When the (010) surface of InGa3AlAs5 (space group Cm) (8.3 Å film) is calculated with HSE06@PBE, the conduction band minimum below the vacuum level is 3.71 eV. We ran HSE06@PBE on a nanosheet of ordered In0.5Ga0.5S (space group #164) (2 layers) (remark: doubtful) and found that its conduction band minimum below the vacuum level is 4.54 eV. We ran PBE+U on a (100) film of MnCoF4 (about 10 Å thick ({110} on the underlying tetragonal axes)) (remark: not the ground state) and found that its conduction band minimum below the vacuum level is 3.85 eV. When a nanosheet of Sb2Te3 (antimony(III) telluride) (space group #166) (2 layers) is calculated with PBEsol+D3(BJ), the conduction band minimum below the vacuum level is 4.13 eV. We ran GGA-PBEsol on the (010) surface of CdZn4S4Te (space group #160) (4.0 Å film) and found that its conduction band minimum below the vacuum level is 3.20 eV. When the (11-20) surface of Li2NbBiO6 (space group #148) (5.3 Å film) is calculated with GGA-PBEsol, the conduction band minimum below the vacuum level is 5.75 eV. We ran GGA-PBEsol on the (100) surface of CrNbO4 (chromium niobate) (space group #119) (3.9 Å film) and found that its conduction band minimum below the vacuum level is 4.62 eV. We ran LDA on a sheet of alpha-PtO2 (space group P-3m1) (1 layer) and found that its conduction band minimum below the vacuum level is 5.37 eV. We ran LDA on the (11-20) surface of ZnSnN2 (space group R3m) (3.4 Å film) and found that its conduction band minimum below the vacuum level is 4.60 eV. When the (010) surface of γ-tellurium dioxide (10.2 Å film) is calculated with HSE03, the conduction band minimum below the vacuum level is 2.72 eV. When the (11-20) surface of In3Ga2As3Sb2 (space group #160) (4.3 Å film) is calculated with GGA-PBEsol, the conduction band minimum below the vacuum level is 3.74 eV. When a N substitutional on O (site 3 of 3) in a sheet of SbAsO4 (1 in 16) is calculated with HSE06@PBE, the conduction band minimum below the vacuum level is 4.79 eV. When the (010) surface of demicheleite-(I) (bismuth sulfide iodide) (space group #62) (8.4 Å film) is calculated with r²SCAN, the conduction band minimum below the vacuum level is 3.88 eV. Experiment gives BiSI (Pnma) an electron affinity of 4.3 eV (film, nanostructure, UPS ionisation energy minus optical gap). We ran LDA on a nanosheet of Cd3Br4Cl2 (space group #2) (1 layer) and found that its conduction band minimum below the vacuum level is 4.10 eV. We ran r2SCAN+rVV10 on the (010) surface of TiGeO4 (space group Cmmm) (12.9 Å film) and found that its conduction band minimum below the vacuum level is 6.43 eV. When the (100) surface of ordered Zr0.5Ti0.5O2 (space group #31) (7.8 Å film) is calculated with HSE06+D3(BJ), the conduction band minimum below the vacuum level is 2.89 eV. When a (001) film of ZrGeO4 (about 11 Å thick, with S for the outermost O) is calculated with GGA-PBEsol, the conduction band minimum below the vacuum level is 4.99 eV. When the (111) surface of Cs2SnI6 (cesium hexaiodostannate) (space group #225) (13.9 Å film) is calculated with HSE06@PBE, the conduction band minimum below the vacuum level is 5.15 eV. When the (11-20) surface of CuPt-ordered InP0.5As0.5 (space group #160) (6.3 Å film) is calculated with PW91, the conduction band minimum below the vacuum level is 4.50 eV. When the (110) surface of rocksalt aluminum nitride (8.6 Å film) is calculated with SCAN, the conduction band minimum below the vacuum level is 3.30 eV. Experimentally, AlN (phase not stated) has an electron affinity of 1.9 eV (clean surface, approximate). When the (11-20) surface of HfSiC2 (space group #160) (8.3 Å film) is calculated with PBE0@PBE, the conduction band minimum below the vacuum level is 2.41 eV. We ran LDA on a thin (100)-oriented layer of ThAgPO (about 8 Å thick (on the ordered crystal's own axes), with Hf for the outermost Th) and found that its conduction band minimum below the vacuum level is 4.05 eV. When a nanosheet of Ge4SSeTe2 (space group #6) (1 layer) is calculated with LDA, the conduction band minimum below the vacuum level is 3.98 eV. When the (010) surface of calcium acetylide-II (space group #15) (6.1 Å film) is calculated with GGA-PBE, the conduction band minimum below the vacuum level is 3.13 eV. We ran GGA-PBE on a nanosheet of Sn2ScBiSb2Te8 (remark: doubtful) and found that its conduction band minimum below the vacuum level is 4.38 eV. When the (10-10) surface of wurtzite magnesium sulphide (space group #186) (13.9 Å film) is calculated with LAK, the conduction band minimum below the vacuum level is 2.59 eV. When the (100) surface of AuPS4 (space group #82) (6.6 Å film) is calculated with vdW-DF-cx, the conduction band minimum below the vacuum level is 5.19 eV. We ran WC on the (11-20) surface of ordered PbS0.5Se0.5 (space group #166) (8.5 Å film) and found that its conduction band minimum below the vacuum level is 3.54 eV. We ran PBEsol+D3 on a nanosheet of MgSn3O4 (space group #107) (1 layer) (remark: doubtful) and found that its conduction band minimum below the vacuum level is 1.54 eV. We ran GGA-PBEsol on the (010) surface of Ga3P2As (space group #44) (5.8 Å film) and found that its conduction band minimum below the vacuum level is 5.02 eV. When the (010) surface of AuLiTe4 (space group P2/c) (13.1 Å film) is calculated with GGA-PBEsol, the conduction band minimum below the vacuum level is 3.73 eV. We ran HSE06 on the (0001) surface of beta-silicon nitride (7.3 Å film) and found that its conduction band minimum below the vacuum level is 3.50 eV. As measured, Si3N4 (amorphous) has an electron affinity of 2 eV.